Crystal	Symmetry	System	Method	Remark	Result	measured
monoclinic LiH$_{4}$PCO$_{3}$	P2$_{1}$/c	-	rVV10	doubtful	hole mass (harmonic mean over directions) 4.150 m_e	-
Zr3NbFe2	P4/mmm	-	PBEsol	-	lowest optical phonon at the zone centre (negative if imaginary) 72.97 cm⁻¹	-
orthorhombic Ta$_{11}$Cr	Cmmm	at 4 gigapascals	r2SCAN	-	longest distance from Cr to its first shell of neighbours 2.780 Å; change in volume -1.866 %	-
orthorhombic NbWPt$_{2}$Te$_{8}$	Pmm2	-	rev-vdW-DF2	-	energy of formation -0.2 eV/atom	-
trigonal ordered MoTiS$_{1.5}$Te$_{2.5}$	P3m1	-	r²SCAN+rVV10	-	volume 23 Å³/atom	-
Ga2InNAs2	P3m1	-	r2SCAN	-	density 5.636 g/cm³; mean distance to the nearest neighbour 2.280 Å; lattice constant a 3.836 Å; lattice constant c 19.33 Å	-
Ru4CuAl5	P4/mmm	+3% uniaxial strain along [100]	PBEsol	-	volume 13 Å³/atom	-
L10 CoPt	-	-	LDA	-	density of states within about 0.2 eV of the Fermi level 1.131 states/eV per atom; mean Fermi velocity 3.914 10⁵ m/s; spin polarisation near the Fermi level -51.08 %; largest spin moment on one atom 1.705 μB; orbital moment of the most magnetic element 0.090 μB	ordered moment = 1.7 μB (for Co, on a powder)